Calculated properties

| Crystal | Symmetry | Case | Functional | Remark | Result | experiment |
|---|---|---|---|---|---|---|
| Li3Sc3Ag3Al2Ga | Imm2, no. 44 | - | PBEsol | - | lowest optical phonon at the zone centre (negative if imaginary) 73.13 cm⁻¹ | - |
| LiAuTe | F-43m, no. 216 | - | mBEEF | - | energy of formation -0.72 eV/atom | - |
| KCoO2 | P4/nmm, no. 129 | under biaxial strain of +2% in the (001) plane | r2SCAN | not the ground state; doubtful: two programs disagree under PBEsol; without LO-TO splitting | top optical phonon 781 cm-1 | - |
| NS2O | P-1, no. 2 | - | rVV10 | - | volume 18.3 Å³/atom | - |
| KGaSi | P63/mmc, no. 194 | - | HSE06 | - | mean electron mass 0.31 m_e | - |
| V4CrMo5 | Amm2, no. 38 | - | r2SCAN+rVV10 | - | volume 14.1 Å³/atom | - |
| Mg2Cu | P63/mmc, no. 194 | - | AM05 | - | energy of formation 0.00 eV/atom | Mg2Cu (Fddd): formation enthalpy = -28.8 kJ/mol (298 K) |
| MgAgF4 | I4/mcm, no. 140 | - | PET-MAD-S 1.6 (machine-learned potential) | without LO-TO splitting | top optical phonon 492 cm-1 | - |
| β-yttrium disilicate | - | - | r2SCAN | - | mean distance from Y to its 6 nearest neighbours 2.272 Å | - |
| CaIn2S3O | Cm, no. 8 | - | DD-RSH-CAM | - | calculated band gap 3.11 eV | - |
| BeZnPb2Sb2As2 | P1, no. 1 | - | optB86b-vdW | doubtful: it includes the strain energy of another functional's geometry | energy of formation 0.07 eV/atom | - |
| PbTe2 | I4/mcm, no. 140 | under +6.75% shear between [110] and [001] | PBEsol | - | density of states within about 0.2 eV of the Fermi level 0.171 states/eV per atom; energy relative to the unstrained cell 10.70 meV/atom; shear stress 1.571 GPa | - |
| Pd2Cu | I4/mmm, no. 139 | - | HSE06 | - | density of states within about 0.2 eV of the Fermi level 0.420 states/eV per atom; mean Fermi velocity 7.285 10⁵ m/s | - |
| beta-copper(I) iodide | P-3m1, no. 164 | - | r2SCAN+D3(BJ) | without LO-TO splitting | top optical phonon 168 cm-1 | CuI (F-43m): highest zone-centre phonon = 133 cm⁻¹ (single crystal, 80 K, Raman) |
| strontium metavanadate | C2/m, no. 12 | - | r2SCAN+D3(BJ) | - | volume 12.8 Å³/atom | SrV2O6 (Pnma): volume = 12.49 Å³/atom (diffraction) |
| CoRh3O8 | R-3m, no. 166 | - | r2SCAN+D3(BJ) | - | energy of formation -0.78 eV/atom | - |
| Ti3Cu | Fm-3m, no. 225 | - | LDA | - | density of states within about 0.2 eV of the Fermi level 1.493 states/eV per atom; mean Fermi velocity 2.018 10⁵ m/s; largest spin moment on one atom 0.000 μB | - |
| titanium dioxide | C2/m, no. 12 | - | r2SCAN | - | mean electronic relative permittivity 5.615; long-wavelength refractive index (mean over directions) 2.370 | TiO2 (anatase, I41/amd): refractive index = 2.55 (powder); TiO2 (rutile, P42/mnm): electronic permittivity = 7.37 (weighted mean over directions) |
| NbNiGe | P63mc, no. 186 | - | r2SCAN | - | resistivity from phonons at 300 K (in the basal plane) 157.6 μΩ cm; resistivity from phonons at 300 K (along c) 18.90 μΩ cm; electron-phonon coupling constant λ 0.285; electrons' mean free path at 300 K 5.210 nm | - |
| InGa5NPBi4 | Pmm2 | - | LDA | - | volume 25.3 Å³/atom | - |
| B1 scandium arsenide | - | - | r2SCAN-L | - | volume 20.5 Å³/atom | volume = 20.39 Å³/atom (diffraction) |
| Rh4NiRuAl6 | I4/mmm | - | TPSS | doubtful: it includes the strain energy of another functional's geometry | energy of formation -0.96 eV/atom | - |
| MnFe | P4/mmm, no. 123 | - | r2SCAN | - | density 9.045 g/cm³; mean distance to the nearest neighbour 2.430 Å; mean distance from Fe to its 12 nearest neighbours 2.432 Å; mean distance from Mn to its 12 nearest neighbours 2.432 Å | - |
| thortveitite (scandium disilicate) | - | under biaxial strain of -1.2% in the (001) plane | MS1 | - | energy relative to the unstrained cell 2.864 meV/atom; mean in-plane stress, positive in tension -2.908 GPa | - |